With LDA, we obtain for PtNiCu$_3$ (P3m1) (lattice fixed to that of PtNiAl$_3$) (remark: doubtful) a density of states within about 0.2 eV of the Fermi level of 0.780 states/eV per atom. With r²SCAN, we obtain for HfZr$_2$VN$_4$ (Pmm2) (+2.4% strain applied along the [010] axis) a density of states within about 0.2 eV of the Fermi level of 0.304 states/eV per atom, a spin polarisation near the Fermi level of 2.76 % and a largest spin moment on one atom of 2.084 μB. With vdW-DF-C09, we obtain for L11 CoPt (R-3m) a density of states within about 0.2 eV of the Fermi level of 1.053 states/eV per atom, a mean Fermi velocity of 3.959 10⁵ m/s, a spin polarisation near the Fermi level of -64.65 %, a largest spin moment on one atom of 1.823 μB and an energy relative to the P4/mmm structure of 59.01 meV/atom. In the lab, CoPt (CuAuI type, P4/mmm) shows an ordered moment of 1.6 μB (for Co, ordered). With GGA-PBEsol, we obtain for hcp Rh (+1.6% strain applied along the [11-20] axis) a density of states within about 0.2 eV of the Fermi level of 1.751 states/eV per atom, an energy relative to the unstrained cell of 3.989 meV/atom and a uniaxial stress, positive in tension of 5.721 GPa. Calculations on RhCd$_2$ (P4/mmm) ((001)-plane biaxial strain: +0.8%) with GGA-PBEsol yield a density of states within about 0.2 eV of the Fermi level of 0.380 states/eV per atom, a mean Fermi velocity of 7.148 10⁵ m/s, an energy relative to the unstrained cell of 0.888 meV/atom and a mean in-plane stress, positive in tension of 1.158 GPa. Calculations on SrNbO$_2$S (P4/mmm) with GGA-PBE yield a density of states within about 0.2 eV of the Fermi level of 0.259 states/eV per atom, a shear modulus (Hill average) of 63.57 GPa, a Young's modulus (Hill average) of 163.2 GPa, an elastic constant C11 of 301.5 GPa, an elastic constant C12 of 110.1 GPa and an elastic constant C13 of 40.64 GPa. With GGA-PBE, we obtain for V$_3$Co$_2$NiSi$_3$ (P3m1) a density of states within about 0.2 eV of the Fermi level of 0.534 states/eV per atom, a spin polarisation near the Fermi level of 20.26 % and a largest spin moment on one atom of 0.379 μB. With GGA-PBEsol, we obtain for bcc Mo a density of states within about 0.2 eV of the Fermi level of 0.627 states/eV per atom, a mean Fermi velocity of 7.766 10⁵ m/s, a Drude plasma energy (mean over directions) of 8.535 eV and a resistivity times mean free path, ρλ (mean over directions) of 6.086 10⁻¹⁶ Ω m². When it is measured, the plasma energy is 5.78 eV (from infrared Drude fit, optical). When Mo (Im-3m) is measured, the product of resistivity and mean free path is 7.7 10⁻¹⁶ Ω m² (film, 295 K, by Fuchs' model, Fuchs-Sondheimer fit of resistivity against thickness). Calculations on cubic Laves phase MgZn$_2$ (relaxed from the R32 structure) with revTPSS yield a density of states within about 0.2 eV of the Fermi level of 0.229 states/eV per atom. With LDA, we obtain for Mo$_4$CoNi (R-3m) (external pressure of 6 GPa) a density of states within about 0.2 eV of the Fermi level of 1.256 states/eV per atom and a largest spin moment on one atom of 0.001 μB. Calculations on ZrTiGe$_2$ (Pmmn) (external pressure of 3 GPa) with GGA-PBE yield a density of states within about 0.2 eV of the Fermi level of 0.385 states/eV per atom. Calculations on L12 Fe$_3$Ni with WC yield a density of states within about 0.2 eV of the Fermi level of 1.428 states/eV per atom, a mean Fermi velocity of 2.568 10⁵ m/s, a spin polarisation near the Fermi level of 22.09 % and a largest spin moment on one atom of 1.769 μB. Calculations on SiC (Cm) with GGA-PBE yield a density of states within about 0.2 eV of the Fermi level of 0.139 states/eV per atom. With PBE+D3(BJ), we obtain for TaMoS2Se2 (P3m1) (-4.5% biaxial strain in the (0001) plane) a density of states within about 0.2 eV of the Fermi level of 0.501 states/eV per atom, an energy relative to the unstrained cell of 64.84 meV/atom and a mean in-plane stress, positive in tension of -12.60 GPa. With AM05, we obtain for LiGa (Fd-3m) a density of states within about 0.2 eV of the Fermi level of 0.178 states/eV per atom, a mean Fermi velocity of 5.396 10⁵ m/s, a shear modulus (Hill average) of 33.60 GPa, a Young's modulus (Hill average) of 82.14 GPa, an elastic constant C11 of 71.53 GPa and an elastic constant C12 of 38.25 GPa. Calculations on B2 AlRu with WC yield a density of states within about 0.2 eV of the Fermi level of 0.793 states/eV per atom and a mean Fermi velocity of 5.562 10⁵ m/s.